DFT results

Within DFT-PBEsol, a (11-20)-oriented surface of ordered CdS0.5Se0.5 (space group R-3m) (5.9 Å film) is found to have a vacuum work function of 5.03 eV.
A Cd_Mg center (next to 8 Mg) in CaMg3 (space group Fm-3m) (1 in 24) was studied in PET-OMAD-S (machine-learned potential), where its substitution energy equals -0.27 eV.
Si-III was studied in DFT-PBEsol, where its cell volume per atom equals 18.0 Å³ per atom. Experimentally, it has a volume of 18.26 Å³/atom (diffraction).
Within DFT-r2SCAN, a slab cut parallel to the (100) plane of ordered MoSi0.5Ge0.5 (about 10 Å thick, with Nb for the outermost Mo) is found to have a vacuum work function of 3.86 eV.